Simulation summary

formula, symmetry, method, volume per atom [A^3/atom], lab value
ilmenite cobalt(II) titanate, -, SevenNet-0 (machine-learned potential), 10.6, volume 10.27 Å³/atom (diffraction)
BaSr₂Ti₃O₉, "P3̄m1, trigonal", rigid-ion Morse (force field), 12.3, -
InGa₅P₃As₃, "P31m, trigonal", PBE, 23.1, -
LiSc, "C2/m, monoclinic", PET-OMat-S (machine-learned potential), 21.4, -
Ba₂ZnAsBi, "Ima2, orthorhombic", PBEsol, 33.1, -
RhCo₄, "I4/m, tetragonal", PET-OMat-S (machine-learned potential), 11.7, -
SrCd2P2, C2/m, r2SCAN, 24.0, -
BePbAsP, "R3m, rhombohedral", PBEsol, 21.9, -